DFT results

MnAu5Bi [P4/mmm]; r2SCAN; bulk modulus K: 107 GPa
Hf₃N₄ (hafnium(IV) nitride) [R3̄m, #166]; r2SCAN; calculated Eg (direct): 1.92 eV; calculated band gap with SOC: 1.45 eV [measured: Hf3N4 (I-43d): band gap 2.05 eV (soft X-ray absorption and emission spectroscopy); Hf3N4 (cubic (c-Hf3N4), I-43d): band gap 1.8 eV]